DFT results

| crystal | space group | case | expt. | functional | result |
|---|---|---|---|---|---|
| ZrTiRu3RhAlSi | R3m | temperature: 300 | - | HSE06 hybrid DFT | phonon thermal conductivity in the direction of highest conductivity at room temperature from HSE06 Boltzmann transport calculations 18.77 W m-1 K-1; isotropic average of κ<sub>l</sub> at room temperature in the absence of isotopic disorder (HSE06 Boltzmann transport calculation) 20.06 W m-1 K-1; τ<sub>4ph</sub>⁻¹/τ<sub>tot</sub>⁻¹ for heat-carrying phonons at room temperature (HSE06, Boltzmann equation) 3.0 %; phonon mean free path at which the normalized cumulative κ<sub>L</sub> reaches 0.5 (BTE with HSE06, T = 300 K) 40.2 nm; a-axis lattice thermal conductivity at room temperature (BTE, HSE06) 18.07 W m-1 K-1; b-axis lattice thermal conductivity at room temperature (HSE06, phonon BTE) 18.07 W m-1 K-1 |
| AlNbZr<sub>2</sub> | Cmcm | (010) facet | - | r2SCAN meta-GGA | E<sub>vac</sub> − E<sub>F</sub> 4.52 eV |
| Ga<sub>3</sub>N<sub>2</sub>O<sub>2</sub>F<sub>11</sub> | C2/c | - | - | r²SCANh | mean atomic volume 12.2 A^3/atom |
| BiBaSe<sub>3</sub> | P2<sub>1</sub>2<sub>1</sub>2<sub>1</sub> | - | volume = 30.14 Å³/atom (diffraction) | r²SCANh | mean atomic volume 31.4 A^3/atom |
| K2Cu3Se3 | P63/mcm | (20-23) surface | - | r²SCAN+rVV10 | E<sub>vac</sub> − E<sub>F</sub> 3.99 eV |
| hafnium monoxide | P-62m | - | - | r2SCAN meta-GGA | heat of formation -2.79 eV/atom |
| HfW3O8 | P3m1 | - | - | r²SCAN+U | mean atomic volume 11.6 A^3/atom |
| zircon-type lutetium orthovanadate | I4<sub>1</sub>/amd | - | linear thermal expansion coefficient = 6.34 10⁻⁶/K (zircon, 298 to 1273 K, average over axes, high-temperature XRD) | r2SCAN meta-GGA | orientationally averaged coefficient of linear thermal expansion α<sub>L</sub> at room temperature from fully quasiharmonic r²SCAN calculations 3.9 ppm/K; fraction of the positive contribution to thermal expansion canceled by modes with negative Grüneisen parameters at room temperature (r2SCAN) 24 %; relaxation strength for thermoelastic damping (TED) at room temperature from r2SCAN 2.33 parts per thousand |
| Li3GaGe2 | Cmcm | - | - | r²SCAN+rVV10 | calculated electronic band gap 0.00 eV |
| ordered Sc<sub>0.125</sub>Ga<sub>0.875</sub>N | Cm | - | - | r2SCAN meta-GGA | compression modulus 187 GPa |
| 2H-niobium disulphide | - | (0001) facet | - | r²SCAN+rVV10 | E<sub>vac</sub> − E<sub>VBM</sub> 6.30 eV |
| Os<sub>3</sub>Sc<sub>3</sub>Ge<sub>2</sub>B | Pnma | (001) facet | - | r2SCAN meta-GGA | surface energy γ 1.86 J m⁻² |
| Sn<sub>2</sub>MgF<sub>6</sub> | Pmn2<sub>1</sub> | - | - | r²SCAN+rVV10 | heat of formation -2.89 eV/atom |
| Al<sub>2</sub>Mg | P6<sub>3</sub>/mmc | - | - | r²SCAN with the coupling to phonons | electronic specific heat coefficient γ calculated with r2SCAN 3.23 mJ/(mol K²) |
| Ba4PtP2 | I-42d | (100) surface | - | r²SCAN+rVV10 | surface energy γ 0.68 J m⁻² |
| BeInAlS4 | I-4 | - | - | G0W0 with spin-orbit coupling | calculated electronic band gap 4.20 eV |